We ran HSE on the (0 1 0) surface of GeSnTe2 in Cm (4.3-Å-thick slab) and found that its EA is 3.7 eV.

When the (1 1 0) surface of GaLi2Pt in F-43m (6.3-Å-thick slab) is calculated with PET-MAD-S 1.6 (machine-learned potential), the surface energy per unit area is 1.0 J/m².

We ran GGA-PBE on the (1 1 0) surface of GeSeSnTe in P4mm (11.8-Å-thick slab) (remark: doubtful: it includes the strain energy of another functional's geometry) and found that its surface energy per unit area is 0.1 J/m².

When the (100) surface of NaLaCd4P4 in P2/m (21.0 Å film) is calculated with HSE06@PBE, the ionization potential is 4.6 eV.

When a neutral Vac_N center (site 6 of 6) in Mo5N8W3 in Cm (32-atom supercell, referenced to the pure elements) is calculated with PET-OMAD-S (machine-learned potential), the ΔEf is 2.2 eV.

We ran PET-OMat-S (machine-learned potential) on the (1 0 0) surface of D023-Ga3Zr in I4/mmm (10.0-Å-thick slab) and found that its surface energy per unit area is 1.2 J/m².

When the (1 1 0) surface of LiPS3 in C2/m (22.5-Å-thick slab) is calculated with GGA-PBE, the ionization potential is 6.4 eV.

When the (11-20) surface of InGaAlSb3 in P3m1 (4.4 Å film) is calculated with PBE+D3(BJ), the surface energy per unit area is 0.5 J/m².

Experimentally, Nb2O5 (phase not stated) has an ionisation energy of 7.79 eV. We ran PBE+D3(BJ) on a 2D form of niobia in P21/m (layer number N = 1) and found that its ionization potential is 9.3 eV.

We ran GGA-PBE on GeN4Si2 in P21/m and found that its lattice parameter a is 7.813 Å, its b is 2.994 Å, its lattice parameter c is 7.850 Å, its crystallographic density Dx is 3.846 g/cm^3, its average distance from each atom to its closest neighbor is 1.763 Å and its conventional unit-cell parameter β is 119.7 °.

When a N_O center (site 1 of 2) in BZO in I4/mcm (1 out of 18) is calculated with GGA-PBEsol, the substitutional energy is 5.5 eV.

When PbSe (Fm-3m) is measured, the electron affinity is 4.2 eV. We ran revPBE on the (0 0 1) surface of rocksalt lead(II) selenide (15.4-Å-thick slab) and found that its EA is 3.5 eV.

We ran HSE on a neutral Vac_Te center in a sheet of tungsten telluride (cell size N_atoms = 36) (remark: doubtful) and found that its EA is 3.6 eV.

We ran PBE+D3(BJ) on the (0 1 0) surface of Al2AsGaP2 in Imm2 (5.9-Å-thick slab) (remark: doubtful: it includes the strain energy of another functional's geometry) and found that its surface energy per unit area is 1.2 J/m².

When the (11-20) surface of InAlO3 in R3m (4.9 Å film) is calculated with GGA-PBEsol, the average distance from each atom to its closest neighbor is 1.869 Å, the slab thickness between the outermost nuclei is 4.364 Å and the min. internuclear distance is 1.741 Å.

When a slab cut parallel to the (11-20) plane of BeP2Si (slab thickness of about 11 Å, indexed in the ordered cell, P atoms nearest the surface replaced with Sb) is calculated with GGA-PBEsol, the theoretical minimum direct band gap is 0.736 eV.

When the (1 0 0) surface of AlAs2Ga2Sb in Imm2 (6.3-Å-thick slab) is calculated with PET-OMAD-S (machine-learned potential), the surface energy per unit area is 0.6 J/m².

When a neutral Vac_Si center (site 1 of 2) in HfO8Si2Ti in I-4m2 (cell size N_atoms = 36) is calculated with RPBE (remark: doubtful: the moment doesn't fit the electron count, so bands are partly filled on this k-mesh), the net magnetic moment of the simulation cell (spin only) is 0.988 μB and the maximum local spin moment is 0.697 μB.

When a neutral Vac_S center in a sheet of molybdenum(IV) sulfide (S-rich, in-plane εxx = εyy = +1.2%, 36 atoms per cell) is calculated with LDA (remark: doubtful: it includes the strain energy of another functional's geometry), the ΔEf is 3.3 eV.

When a neutral Al_Ga center in Ag2AlGaS4 in I-4 (32-atom supercell, referenced to the pure elements) is calculated with r²SCAN, the ΔEf is -1.1 eV.

We ran TPSS on HfSi8Ti2Zr in Cm and found that its density of electronic states g(E) within roughly 0.4 eV on either side of the Fermi level is 0.287 states/eV per atom.

When GeO8SiSn2 in Immm is calculated with GGA-PBEsol, the electron band mass is 0.19 m₀.

When AlGaN3Sc in P3m1 is calculated with GGA-PBEsol, the lattice parameter a is 3.225 Å, the lattice parameter c is 7.992 Å, the crystallographic density Dx is 4.237 g/cm^3, the average distance from each atom to its closest neighbor is 1.949 Å and the min. internuclear distance is 1.891 Å.

We ran GGA-PBE on HfMoP2 in Imm2 and found that its density of electronic states g(E) within roughly 0.2 eV on either side of the Fermi level is 0.199 states/eV per atom and its Fermi velocity averaged over the Fermi surface is 2.949 10⁵ m/s.

We ran GGA-PBEsol on a Hf_Ta center in Li2NbO6Ta in R-3 (1 out of 4) (remark: doubtful) and found that its substitutional energy is 1.0 eV.

When Ag2Pt3 in C2/m is calculated with r²SCAN, the density of electronic states g(E) within roughly 0.4 eV on either side of the Fermi level is 0.796 states/eV per atom.

We ran GGA-PBEsol on calcium metavanadate in C2/m and found that its min. internuclear distance is 1.630 Å.

Experiment gives SnS2 (P-3m1) a formation enthalpy of -150 kJ/mol, or -0.53 eV/atom (298 K, thermochemical tables). We ran rVV10 on 2H-tin(IV) sulfide in P-3m1 and found that its formation energy per atom is -0.5 eV per atom.

We ran HSE on the (11-20) surface of MgS2 in R-3m (9.8-Å-thick slab) and found that its ionization potential is 5.6 eV.

When a Sb_Se center in BeCdSeTe in P3m1 (25% Sb doping) is calculated with LDA, the theoretical largest spacing between adjacent energy levels near the Fermi level is 0.555 eV and the theoretical HOMO-LUMO gap is 0.000 eV.

When AgS2Sc in R3m is calculated with MACE-MPA-0 (machine-learned potential), the cell volume per atom is 21 Å3/atom.

We ran r²SCAN on the (1 0 0) surface of O5TiW in Pmn21 (5.7-Å-thick slab) and found that its ionization potential is 7.4 eV.